First-principles data

* ScHf₂N₂ [Immm]: optB86b-vdW DOS within ~0.2 eV of EF 0.492 states/eV per atom
* Ti₂IrAl₅ [C222]: r²SCAN DOS within ~0.2 eV of EF 0.469 states/eV per atom
* GeSi₃C₆ [Cm], under 10 GPa pressure: HSE DOS within ~0.2 eV of EF 0.106 states/eV per atom
* AlGa [R3̄m]: GGA-PBEsol DOS within ~0.2 eV of EF 0.397 states/eV per atom, average band velocity magnitude at EF 14.13 10⁵ m/s, Drude plasma energy ħω_p averaged over directions 12.53 eV, Drude plasma frequency for light polarized in the basal plane 12.36 eV, Drude plasma energy ħω_p along the c axis 12.86 eV, ρ × λ (directional average) 5.072 10⁻¹⁶ Ω m²
* Ti₂VSn [P4/mmm]: GGA-PBEsol DOS within ~0.2 eV of EF 0.807 states/eV per atom, average band velocity magnitude at EF 2.972 10⁵ m/s, Hill shear modulus 60.51 GPa, modulus of elasticity (Hill average) 157.9 GPa, stiffness matrix element C11 193.7 GPa, stiffness matrix element C12 112.3 GPa
* Ta₂Si₃C₅ [P3m1], -1.5% strain applied along the [0001] axis: GGA-PBEsol DOS within ~0.2 eV of EF 0.288 states/eV per atom, strain energy 2.853 meV atom⁻¹, uniaxial stress σ (positive in tension) -5.278 GPa
* Zr₅MoSi₄ [P4/m]: HSE DOS within ~0.2 eV of EF 0.363 states/eV per atom
* TaAgAl [I4mm]: rev-vdW-DF2 DOS within ~0.2 eV of EF 0.504 states/eV per atom, average band velocity magnitude at EF 4.007 10⁵ m/s
* BaMgCu₂ [R3̄m]: BEEF-vdW DOS within ~0.2 eV of EF 0.567 states/eV per atom, average band velocity magnitude at EF 5.334 10⁵ m/s
* Mg₃AuAl₃Si₂ [P6̄2m]: GGA-PBEsol DOS within ~0.2 eV of EF 0.290 states/eV per atom, Hill shear modulus 46.66 GPa, modulus of elasticity (Hill average) 118.3 GPa, stiffness matrix element C11 152.6 GPa, stiffness matrix element C12 48.27 GPa, stiffness matrix element C13 53.30 GPa
* NbRu₅ [P6̄2m]: GGA-PBEsol DOS within ~0.2 eV of EF 0.997 states/eV per atom, Hill shear modulus 165.1 GPa, modulus of elasticity (Hill average) 419.9 GPa, stiffness matrix element C11 511.6 GPa, stiffness matrix element C12 211.4 GPa, stiffness matrix element C13 179.5 GPa
* AlZn₃ [R3̄m]: r²SCAN DOS within ~0.2 eV of EF 0.274 states/eV per atom, average band velocity magnitude at EF 14.14 10⁵ m/s
* Hf2GaAs3 [P-4m2]: N12-SX DOS within ~0.2 eV of EF 0.235 states/eV per atom
* V6IrGa [Pm-3]: rVV10 DOS within ~0.2 eV of EF 1.020 states/eV per atom
* Cu3Au-type Mn₃Ge, -2.4% strain applied along the [001] axis: HSE DOS within ~0.2 eV of EF 0.586 states/eV per atom, spin polarization ratio near the Fermi energy -55.67 %, maximum local spin moment 4.323 μ_B [experiment: unstrained Mn3Ge (Pm-3m): ordered moment = 0.87 μB (powder, for Mn, saturation magnetisation per Mn)]
* TaRhCoZn [I4̄m2]: DFT-LDA DOS within ~0.2 eV of EF 0.371 states/eV per atom, average band velocity magnitude at EF 5.089 10⁵ m/s